How well do first-principles methods describe K6Tl2Sb3 (C2/c)?

Volume: calculated: r2SCAN+rVV10 36.47 Å³/atom | measured: 36.89 Å³/atom (diffraction)